Computed values

SnGe5 (Imm2) / r²SCAN / unit-cell parameter a 4.117 Å / cell length b 12.36 Å / c-axis lattice parameter 5.835 Å / mass density 5.392 g/cm3 / average nearest-neighbor distance 2.486 Å / shortest Ge–neighbor distance in the first coordination shell 2.461 Å
tetragonal BeCd4Se5 (I-4) / r²SCAN / unit-cell parameter a 9.342 Å / c-axis lattice parameter 5.953 Å / mass density 5.456 g/cm3 / average nearest-neighbor distance 2.451 Å
cubic TiRuAl2 (F-43m) / r²SCAN / unit-cell parameter a 6.118 Å / mass density 5.887 g/cm3 / average nearest-neighbor distance 2.649 Å / shortest Ti–neighbor distance in the first coordination shell 2.649 Å / longest Ti–neighbour distance in the first coordination sphere 2.649 Å
trigonal Sn3PtS3Se5 (P3m1) / r2SCAN+rVV10 / unit-cell parameter a 3.733 Å / c-axis lattice parameter 23.68 Å / mass density 6.055 g/cm3 / average nearest-neighbor distance 2.601 Å
Be2PN3 (Cmc21), at 10 GPa / r²SCAN / unit-cell parameter a 8.313 Å / cell length b 4.806 Å / c-axis lattice parameter 4.507 Å / mass density 3.357 g/cm3 / average nearest-neighbor distance 1.643 Å / shortest P–neighbor distance in the first coordination shell 1.595 Å; vs experiment: Be2PN3 (Cmc21): a = 8.461, b = 4.878, c = 4.569 Å (powder X-ray diffraction, on the paper's own axes)
orthorhombic Pb2MgSSe2 (Imm2) / GGA-PBEsol / unit-cell parameter a 4.069 Å / cell length b 5.895 Å / c-axis lattice parameter 12.44 Å / mass density 6.997 g/cm3 / average nearest-neighbor distance 2.817 Å
tetragonal Au2InSn2Sb (P-4m2) / r²SCAN / unit-cell parameter a 4.755 Å / c-axis lattice parameter 6.715 Å / mass density 9.493 g/cm3 / average nearest-neighbor distance 2.898 Å / mean separation ⟨d⟩ between tin and its 4 closest neighbors 2.911 Å
monoclinic Cu2ZnSiS2Se2 (C2) / HSE / unit-cell parameter a 12.11 Å / cell length b 5.389 Å / c-axis lattice parameter 5.397 Å / mass density 4.637 g/cm3 / average nearest-neighbor distance 2.254 Å / cell angle beta (conventional cell) 115.9 °
Mg2VO4 (C2/m) / HSE / unit-cell parameter a 10.84 Å / cell length b 3.151 Å / c-axis lattice parameter 4.926 Å / mass density 3.439 g/cm3 / average nearest-neighbor distance 1.903 Å / cell angle beta (conventional cell) 110.2 °; vs experiment: Mg2VO4 (spinel, Fd-3m): density 3.66 g/cm³ (X-ray density)
triclinic YPSe4 (P-1) / HSE06+D3 / unit-cell parameter a 6.680 Å / cell length b 6.870 Å / c-axis lattice parameter 7.327 Å / mass density 4.347 g/cm3 / average nearest-neighbor distance 2.297 Å / shortest P–neighbor distance in the first coordination shell 2.155 Å
SeAt (P-1) / r2SCAN+D3(BJ) / unit-cell parameter a 4.669 Å / cell length b 6.148 Å / c-axis lattice parameter 6.596 Å / mass density 5.721 g/cm3 / average nearest-neighbor distance 2.610 Å
tetragonal Rb2TlTaSe4 (I-42m) / r²SCAN / unit-cell parameter a 8.336 Å / c-axis lattice parameter 7.960 Å / mass density 5.236 g/cm3 / average nearest-neighbor distance 2.762 Å
tetragonal BaMgAu2Ga (I-4m2) / r²SCAN / unit-cell parameter a 4.470 Å / c-axis lattice parameter 12.01 Å / mass density 8.653 g/cm3 / average nearest-neighbor distance 2.858 Å
orthorhombic Zn5S2Se2Te (Imm2) / r²SCAN / unit-cell parameter a 4.004 Å / cell length b 4.004 Å / c-axis lattice parameter 28.07 Å / mass density 4.993 g/cm3 / average nearest-neighbor distance 2.417 Å
CdZn5SSe5 (Cm) / GGA-PBEsol / unit-cell parameter a 14.86 Å / cell length b 3.987 Å / c-axis lattice parameter 9.546 Å / mass density 5.283 g/cm3 / average nearest-neighbor distance 2.415 Å / cell angle beta (conventional cell) 105.7 °
cubic NaYRuH6 (F-43m), biaxial ε_∥ = -1.6%, (111) plane / r²SCAN / unit-cell parameter a 6.942 Å / mass density 4.349 g/cm3 / average nearest-neighbor distance 1.858 Å / shortest Na–neighbor distance in the first coordination shell 2.434 Å / longest Na–neighbour distance in the first coordination sphere 2.478 Å / out-of-plane strain ε_⊥ for the (111) orientation 0.968 %
tetragonal BaCo2Si2 (I4/mmm) / GGA-PBEsol / unit-cell parameter a 3.877 Å / c-axis lattice parameter 11.93 Å / mass density 5.765 g/cm3 / average nearest-neighbor distance 2.447 Å
tetragonal Mg2ZnO3 (I4/mmm), pressure: 16 GPa / r²SCAN / unit-cell parameter a 2.914 Å / c-axis lattice parameter 12.35 Å / mass density 5.131 g/cm3 / average nearest-neighbor distance 2.046 Å / shortest Mg–neighbor distance in the first coordination shell 2.041 Å / longest Mg–neighbour distance in the first coordination sphere 2.061 Å
rhombohedral GaAlN2 (R-3m), pressure: 3 GPa / r²SCAN / unit-cell parameter a 2.911 Å / c-axis lattice parameter 14.27 Å / mass density 5.935 g/cm3 / average nearest-neighbor distance 2.044 Å / shortest N–neighbor distance in the first coordination shell 2.029 Å / longest N–neighbour distance in the first coordination sphere 2.089 Å
tetragonal PtNi4 (I4/m) / r²SCAN / unit-cell parameter a 5.677 Å / c-axis lattice parameter 3.601 Å / mass density 12.30 g/cm3 / average nearest-neighbor distance 2.483 Å / shortest Pt–neighbor distance in the first coordination shell 2.546 Å / longest Pt–neighbour distance in the first coordination sphere 2.557 Å
cubic BaSrNb2O6 (Fm-3m), pressure: 5 GPa / r²SCAN / unit-cell parameter a 8.071 Å / mass density 6.403 g/cm3 / average nearest-neighbor distance 2.185 Å / shortest Ba–neighbor distance in the first coordination shell 2.853 Å / longest Ba–neighbour distance in the first coordination sphere 2.853 Å / volume change -2.491 %
Zn3Al (C2/m), +2% biaxial strain in the (010) plane / r²SCAN / unit-cell parameter a 8.950 Å / c-axis lattice parameter 4.807 Å / average nearest-neighbor distance 2.688 Å / shortest Zn–neighbor distance in the first coordination shell 2.685 Å
PdNiCuGa (I-4m2) / r²SCAN / unit-cell parameter a 3.853 Å / c-axis lattice parameter 6.778 Å / mass density 9.850 g/cm3 / average nearest-neighbor distance 2.566 Å
orthorhombic ZnCdCl4 (P2221) / r²SCAN (remark: doubtful: two programs disagree under PBEsol) / unit-cell parameter a 5.572 Å / c-axis lattice parameter 5.495 Å